Within r²SCAN+rVV10, K₄SeS₂ (R3̄m) is found to have a calculated least direct gap of 2.36 eV. Within DFT-HSE06, PbGeO4 (Cmmm) is found to have a calculated least direct gap of 1.03 eV. MnSb₂F₁₂ (R3̄) was studied in r²SCAN+U, where its calculated least direct gap equals 3.64 eV. Within DFT-r2SCAN, rhombohedral CsGeCl₃ (R3m) is found to have an energy of formation of -1.53 eV per atom. CoSO4·H2O (C2/c) was studied in r²SCAN+rVV10, where its volume equals 9.6 Å³ per atom. When it is measured, the volume is 9.86 Å³/atom (diffraction). Cs2AgAuCl6 (I4/mmm) was studied in DFT-HSE06, where its energy of formation equals -1.18 eV per atom. Within DFT-r2SCAN, intermetallic Nb₂IrAl₃ (P6₃/mmc) is found to have an energy of formation of -0.70 eV per atom. ordered Na₀.₅Li₀.₅OsO₃ (Pc) was studied in DFT-r2SCAN, where its volume equals 10.4 Å³ per atom. Within DFT-r2SCAN, HgAuF₄ (mercury gold fluoride) (P1̄) is found to have an energy of formation of -1.28 eV per atom. TlPd₂Te₃ (thallium palladium telluride) (P3̄m1) was studied in DFT-r2SCAN, where its density equals 8.08 g/cm³, its energy above competing phases equals -48 meV/atom, its cohesive energy equals 3.26 eV/atom and its states at Fermi level equals 0.064 per eV per atom. Within DFT-r2SCAN, BaSO₄ (Pnma) is found to have a volume of 14.5 Å³ per atom. Experiment gives it a volume of 14.45 Å³/atom (diffraction). Tl₂ZrBr₆ (thallium zirconium bromide) (Fm3̄m) was studied in HSEsol, where its volume equals 31.6 Å³ per atom.